Computed values

Formula  Symmetry  System  observed  Theory  Remark  Result
Cu2In2SSe3  C2  +4.5% biaxial strain in the (100) plane, other dimensions held  -  LDA  -  ⟨σ_∥⟩ (tension positive) 5.625 GPa
InGa4N2Sb3  R3m  -  -  r²SCAN  doubtful: it includes the strain energy of another functional's geometry  formation energy 0.08 eV per atom
CrMoN2  P3m1  -2% uniaxial strain along [1-100]  -  PBE  -  average lateral strain 0.466 %
PbSi3C2Ge2  P3m1  -  -  revPBE  -  density of states N(E) averaged over approximately E_F ± 0.2 eV 0.162 states/eV per atom
VWSi4  C2/m  +3% biaxial strain in the (001) plane  -  PBE  -  longest V–neighbour distance in the first coordination sphere 2.703 Å; strain perpendicular to the (001) plane -1.799 %
stannite Cu2CdSnSe4  I-42m  +3% uniaxial strain along [110], other dimensions held  -  PBEsol  -  ΔE vs. the undeformed cell 6.206 meV atom⁻¹; applied uniaxial stress (σ > 0 for tension) 2.841 GPa
NaZnVO4  Cmcm  -  -  PBE+U  -  largest single-site spin moment (m_max) 0.000 μ_B
L12 Ag3Au  -  -  -  LDA  -  density of states N(E) averaged over approximately E_F ± 0.2 eV 0.256 states/eV per atom; average Fermi velocity 10.82 10⁵ m/s; VRH shear modulus G 38.70 GPa; Young's modulus E in the Hill approximation 107.0 GPa; C11 180.7 GPa; C12 138.2 GPa
CrS2  P-3m1  -  -  LDA  -  net magnetization 0.68 Bohr magnetons per atom
InN  -  -  nanoindentation hardness 8.8 GPa (295 K, nanoindentation on the basal faces), Debye temperature 660 K (calorimetric, fit over narrow temperature range, heat capacity Debye fit); InN (P63mc): C44 55 GPa (film, grazing-incidence inelastic x-ray scattering)  PET-OMAD-S (machine-learned potential)  -  C44 42.77 GPa; Poisson's ratio ν_H in the Hill approximation 0.333; empirical Vickers hardness estimate 7.323 GPa; longitudinal sound velocity v_l (polycrystalline) 5.305 km/s; shear sound speed (polycrystalline) 2.654 km/s; Debye temperature from elastic constants 355.2 K
B2 NiMn  Pm-3m  on the lattice of NiAl  -  PET-OMat-S (machine-learned potential)  without LO-TO splitting  highest Γ-point phonon frequency 256 cm-1
Li8MnO6  R-3  at 2.5 GPa  -  PBEsol  -  net magnetization 0.20 Bohr magnetons per atom
AgCuI2  R-3m  -  -  PBE  doubtful: it includes the strain energy of another functional's geometry  formation energy -0.11 eV per atom
ordered Hf0.5Ti0.5O2  Pmmn  at 20 GPa  -  PBE  -  average volume per atom 9.7 Å3/atom
WSSe  -  sheet, +2% biaxial strain in its plane  -  PBE  -  ΔE vs. the undeformed cell 11.13 meV atom⁻¹; mean normal membrane stress (tension positive) 2.938 N/m
Ni2GeSi  Pmc21  -1.5% biaxial strain in the (001) plane  -  PET-MAD-S 1.6 (machine-learned potential)  -  average volume per atom 12.4 Å3/atom
Mg2Cd2ZnHgTe6  C2  +1% biaxial strain in the (100) plane, other dimensions held  -  PBE+D3(BJ)  -  average electron effective mass 0.07 m0
ordered Sn0.5Ge0.25Si0.25  Pmm2  -0.5% biaxial strain in the (001) plane  -  WC  -  calculated VBM–CBM gap 0.00 eV
ordered Mg0.75Zn0.25O  P4/mmm  -  -  LAK  -  average volume per atom 9.5 Å3/atom
ZrTa2C3  C2/m  -  -  SCAN  doubtful: it includes the strain energy of another functional's geometry  formation energy -0.80 eV per atom
KCu2TaSe4  Ama2  -  -  r²SCAN  -  longest K–neighbour distance in the first coordination sphere 3.909 Å
14H-SiC  P3m1  +1.6% biaxial strain in the (0001) plane, other dimensions held  -  PBEsol  -  average nearest-neighbor distance 1.901 Å; smallest first-neighbour distance of silicon 1.899 Å; longest Si–neighbour distance in the first coordination sphere 1.914 Å
ZrTi2GeO8  Cm  +1.5% shear strain between [100] and [010]  -  LDA  -  average nearest-neighbor distance 1.906 Å; smallest first-neighbour distance of oxygen 1.837 Å; longest O–neighbour distance in the first coordination sphere 2.133 Å
AgIn3  I4/mmm  -  -  PBEsol  -  density of states N(E) averaged over approximately E_F ± 0.2 eV 0.427 states/eV per atom; average Fermi velocity 12.53 10⁵ m/s